{"formula": "trigonal AlBiO4", "sg": "P3221, no. 154", "xc": "DFT (PBE)", "ρ [g/cc]": 4.981, "mean nearest-neighbour distance [Å]": 1.819, "lattice parameter a [Å]": 5.300, "length of lattice vector c [Å]": 12.33, "⟨dNN⟩ (Bi site, 4-fold coordination) [Å]": 2.017}
{"formula": "orthorhombic AuCuSb", "sg": "Pmm2, no. 25", "case": "-1.5% (001) biaxial strain, out-of-plane dimension fixed", "xc": "PBEsol+D3(BJ)", "electronic DOS in a window of about ±0.2 eV centered on the Fermi energy [states/eV per atom]": 0.354}
{"formula": "trigonal Ga2NP", "sg": "P3m1, no. 156", "xc": "DFT (PBE)", "heat of formation [eV per atom]": -0.2}
{"formula": "orthorhombic WTiO4", "sg": "Pmn21, no. 31", "case": "+2% biaxial strain parallel to (001)", "xc": "PET-OMAD-S (machine-learned potential)", "strain energy [meV atom⁻¹]": 7.527, "half-trace of the in-plane stress tensor (compression negative) [GPa]": 5.363}
{"formula": "FeCl2", "case": "sheet", "xc": "DFT (PBEsol)", "heat of formation [eV per atom]": -0.8}
{"formula": "AuBiO2", "sg": "P4mm", "xc": "SevenNet-l3i5 (machine-learned potential)", "remark": "doubtful: it relaxed to a cell whose proportions differ from the given one's by over 8%", "mean atomic volume [Å3/atom]": 17}
{"formula": "cubic strontium zirconate", "xc": "SevenNet-l3i5 (machine-learned potential)", "vL (polycrystal) [km s⁻¹]": 7.263, "polycrystalline transverse sound velocity [km s⁻¹]": 4.107, "Debye temperature ΘD from the average sound velocity [K]": 554.1}
{"formula": "tetragonal PbSi4Ge5", "sg": "I-4m2, no. 119", "xc": "PET-OMAD-S (machine-learned potential)", "Hill shear modulus [GPa]": 24.10, "Hill Young's modulus EH [GPa]": 64.56, "second-order elastic constant C11 [GPa]": 117.9, "second-order elastic constant C12 [GPa]": 32.88, "second-order elastic constant C13 [GPa]": 51.11, "second-order elastic constant C33 [GPa]": 97.61}
{"formula": "trigonal Ba2CaZr3O9", "sg": "P-3m1, no. 164", "xc": "DFT (PBEsol)", "mean atomic volume [Å3/atom]": 14}
{"formula": "cubic ordered Ga0.25Al0.75N", "sg": "P-43m, no. 215", "case": "at p = 4 GPa", "xc": "DFT (PBEsol)", "mean atomic volume [Å3/atom]": 11}
{"formula": "ordered Ge0.5Sn0.5I2", "case": "isolated sheet, isotropic in-plane strain of -0.75%", "xc": "PBE+D3(BJ)", "conduction band minimum below the vacuum level [eV]": 3.9}
{"formula": "cubic BaCaSn2O6", "sg": "Fm-3m, no. 225", "xc": "MACE-MPA-0 (machine-learned potential)", "heat of formation [eV per atom]": -2.3}
{"formula": "tetragonal La3BiAl2O9", "sg": "P4/mmm, no. 123", "xc": "DFT (PBEsol)", "mean atomic volume [Å3/atom]": 13}
{"formula": "rhombohedral HgSnSe2", "sg": "R-3m, no. 166", "xc": "LDA (VWN)", "computed bandgap energy [eV]": 0.0}
{"formula": "Pd2InAl3", "sg": "Fmm2", "case": "-2% biaxial strain in the (100) plane", "xc": "MACE-MPA-0 (machine-learned potential)", "mean atomic volume [Å3/atom]": 17}
{"formula": "Nb2W2Mo", "sg": "I4/mmm", "case": "+1.5% biaxial strain in the (001) plane", "xc": "DFT (LDA)", "electronic DOS in a window of about ±0.2 eV centered on the Fermi energy [states/eV per atom]": 0.548, "strain energy [meV atom⁻¹]": 10.92, "half-trace of the in-plane stress tensor (compression negative) [GPa]": 7.362}
{"formula": "thortveitite-type In2Ge2O7", "sg": "C2/m", "case": "+1% uniaxial strain along [010]", "xc": "TPSS", "effective mass of electrons [m₀]": 0.24}
{"formula": "Zr", "sg": "Fm-3m", "xc": "LDA (VWN)", "remark": "doubtful: it includes the strain energy of another functional's geometry", "total-energy difference E − E_P6/mmm [meV atom⁻¹]": 47.38}
{"formula": "cubic distrontium silicide", "xc": "DFT (PBEsol)", "mean atomic volume [Å3/atom]": 36, "measured": "Sr2Si (Pnma): volume = 33.35 Å³/atom (diffraction)"}
{"formula": "monoclinic ordered Ga0.5Al0.5Sb", "sg": "Cm, no. 8", "xc": "DFT (r2SCAN)", "⟨dNN⟩ (Sb site, 4-fold coordination) [Å]": 2.668}
{"formula": "ScNbSi2", "sg": "Pmc21", "case": "-1% biaxial strain in the (001) plane", "xc": "DFT (PBE)", "maximum distance from Si to its first-shell neighbors [Å]": 2.851, "(001) out-of-plane strain [%]": 0.899}
{"formula": "CdZn4SSe4", "sg": "R3m", "case": "+0.75% uniaxial strain along [0001]", "xc": "Stillinger-Weber (force field)", "strain energy [meV atom⁻¹]": 0.355, "longitudinal stress in uniaxial tension (+) or compression (−) [GPa]": 0.671}
{"formula": "Al2Ga2P3As", "sg": "Pm", "case": "at 2 GPa", "xc": "GW (G0W0 from PBE)", "computed smallest direct gap [eV]": 2.144}
{"formula": "tetragonal TiS2 (titanium disulfide)", "sg": "P42/nmc, no. 137", "case": "at p = 4 GPa", "xc": "MACE-MPA-0 (machine-learned potential)", "remark": "doubtful", "mean atomic volume [Å3/atom]": 17, "measured": "TiS2 (C2/m) at ambient pressure: volume = 39.12 Å³/atom (diffraction)"}